HSE06 predicts that rhombohedral Ca4AsCl5 in R-3m has a calculated smallest direct band-gap energy Eg,dir of 3.12 eV.
HSE06 gives cubic BaKP in F-43m a calculated smallest direct band-gap energy Eg,dir of 2.01 eV.
HSE06 predicts that orthorhombic Be4ZnSe5 in Imm2 has a calculated smallest direct band-gap energy Eg,dir of 3.33 eV.
HSE06 gives Na2MgSn in P63/mmc a calculated smallest direct band-gap energy Eg,dir of 0.54 eV and a calculated E_gap with SO coupling of 0.12 eV.
HSE06 predicts that Na2TaSbO6 in P21/c has a calculated smallest direct band-gap energy Eg,dir of 3.77 eV.
HSE06 gives KClF in I4/mmm a calculated smallest direct band-gap energy Eg,dir of 4.48 eV.
HSE06 gives Pb3MgTe2I4 in P-3m1 a calculated smallest direct band-gap energy Eg,dir of 1.79 eV.
HSE06 predicts that orthorhombic NaScSe2O6 in Pnma has a calculated smallest direct band-gap energy Eg,dir of 5.45 eV. Experiment gives NaScSe2O6 (Pnma) an optical gap of 5.5 eV (298 K, UV-vis diffuse reflectance).
HSE06 gives α-Ga2O3 in R-3c a calculated smallest direct band-gap energy Eg,dir of 4.89 eV, a crystallographic density Dx of 6.47 g/cm3 and an E_hull (compound itself excluded from the hull) of 28 meV/atom. As measured, it has a smallest direct gap of 5.3 eV (α (corundum)) and a density of 6.44 g/cm³ (α, X-ray density).
r²SCAN predicts that monoclinic NaKB2O4 in C2 has a calculated smallest direct band-gap energy Eg,dir of 4.88 eV.
HSE06 predicts that tetragonal Sr6Si2NH in I4/m has a calculated smallest direct band-gap energy Eg,dir of 0.97 eV.
HSE06 gives orthorhombic VLiRb2O4 in Cmc2_1 a calculated smallest direct band-gap energy Eg,dir of 5.70 eV.